First-principles data

Within PET-MAD-S 1.6 (machine-learned potential), ZnMgO₂ [P3m1, #156] (+1.5% biaxial strain parallel to (112̄0)) is found to have an energy relative to the unstrained cell of 3.029 meV/atom and a mean in-plane stress, positive in tension of 2.797 GPa.

Within GGA-PBEsol, HfO2 [P42/nmc] (remark: doubtful) is found to have a volume of 11 Å³/atom. Experiment gives HfO2 (P21/c) a volume of 11.53 Å³/atom (diffraction).

A two-dimensional crystal of TiHf₂S₃Se₃ (ε_biax = +3% in plane) was studied in WC, where its calculated smallest direct gap equals 0.785 eV.

Zr₃Y [Pm3̄m, #221] was studied in r²SCAN (remark: doubtful), where its density of states at the Fermi level equals 1.733 states/eV per atom.

Within r2SCAN+D3(BJ), SnF₂Br₂ [Cmmm, #65] (-2.4% biaxial strain parallel to (010)) is found to have a lattice constant a of 4.077 Å, a lattice constant b of 15.90 Å, a lattice constant c of 4.075 Å, a density of 3.978 g/cm³, a mean distance to the nearest neighbour of 2.201 Å and a shortest distance from Sn to its first shell of neighbours of 2.037 Å.

TiNb₃O₈ [Cmmm, #65] (-3% [010] uniaxial strain) was studied in GGA-PBE (remark: doubtful), where its shortest distance from Ti to its first shell of neighbours equals 1.924 Å.

NiFeB [Amm2, #38] (+0.5% [001] uniaxial strain) was studied in GGA-PBE, where its lattice constant a equals 4.215 Å, its lattice constant b equals 7.090 Å, its lattice constant c equals 7.162 Å, its density equals 7.780 g/cm³, its mean distance to the nearest neighbour equals 2.129 Å and its shortest distance from Fe to its first shell of neighbours equals 2.150 Å.

Within SevenNet-l3i5 (machine-learned potential), Ga₂LuLaS₆ [P4/mmm, #123] is found to have an energy of formation of -0.9 eV/atom.

Sn₂PbBaO₆ [Amm2, #38] (-4.5% biaxial strain parallel to (100)) was studied in r²SCAN, where its lattice constant a equals 8.487 Å, its lattice constant b equals 5.552 Å, its lattice constant c equals 5.581 Å, its density equals 8.562 g/cm³, its mean distance to the nearest neighbour equals 2.126 Å and its strain normal to the (100) plane equals 3.228 %.

Within MACE-MPA-0+D3(BJ) (machine-learned potential), SnMg₂GeO₆ [R3, #146] is found to have an energy of formation of -2.3 eV/atom.

NbZrHfN₃ [P3m1, #156] (+3% [0001] uniaxial strain) was studied in GGA-PBEsol (remark: doubtful), where its energy relative to the unstrained cell equals 10.25 meV/atom.

BiRbO₂ [R3̄m, #166] was studied in PBE0@PBE, where its calculated band gap equals 2.4 eV.

Within GGA-PBEsol, NbCu [P-6m2] is found to have a volume of 15 Å³/atom.

Within SevenNet-l3i5 (machine-learned potential), PbZrBa₂O₆ [P4/mmm, #123] (+1.2% biaxial strain parallel to (001)) is found to have a lowest optical phonon at the zone centre (negative if imaginary) of 51.19 cm⁻¹.

La₄PbSrO₈ [Amm2, #38] was studied in GGA-PBE, where its lattice constant a equals 11.69 Å, its lattice constant b equals 3.609 Å, its lattice constant c equals 11.95 Å, its density equals 6.446 g/cm³ and its mean distance to the nearest neighbour equals 2.409 Å.

Hf₂ZnMgO₆ [R3, #146] (-0.8% biaxial strain parallel to (0001)) was studied in GGA-PBEsol, where its volume equals 11 Å³/atom.

Within GGA-PBE, TiTa [Pm-3m] (remark: doubtful: it includes the strain energy of another functional's geometry) is found to have an energy of formation of 0.1 eV/atom.

cubic CsPbBr3 [Pm-3m] (+1.5% biaxial strain in the (001) plane) was studied in GGA-PBEsol, where its mean electron mass equals 0.19 m_e.

1T-FeCl2 [P-3m1] (-1% biaxial strain in the (0001) plane) was studied in LDA, where its density of states within about 0.2 eV of the Fermi level equals 0.792 states/eV per atom, its mean Fermi velocity equals 1.456 10⁵ m/s, its spin polarisation near the Fermi level equals -100 % and its largest spin moment on one atom equals 3.470 μB. As measured, unstrained FeCl2 (hexagonal, R-3m) has an ordered moment of 4.4 μB (for Fe, neutron diffraction).

SiGe [R3m, #160] (-1% biaxial strain parallel to (112̄0)) was studied in MACE-MPA-0 (machine-learned potential), where its energy relative to the unstrained cell equals 2.245 meV/atom and its mean in-plane stress, positive in tension equals -1.675 GPa.

NbAlO₄ [P2₁, #4] was studied in GGA-PBEsol (remark: doubtful), where its mean electron mass equals 2.54 m_e.

Within rSCAN, a two-dimensional crystal of Ge₂MoCrTe₆ is found to have an ionization energy of 5.3 eV.

β1-ZnPd was studied in r²SCAN, where its density of states within about 0.2 eV of the Fermi level equals 0.201 states/eV per atom and its mean Fermi velocity equals 12.12 10⁵ m/s.

Sn₂Ge₂SeS₂Te [Pm, #6] (ordering with Pm symmetry, 22% of pairs unlike) was studied in GGA-PBE (remark: doubtful: it includes the strain energy of another functional's geometry), where its energy relative to the Pm order with 67% unlike pairs equals 0.911 meV/atom.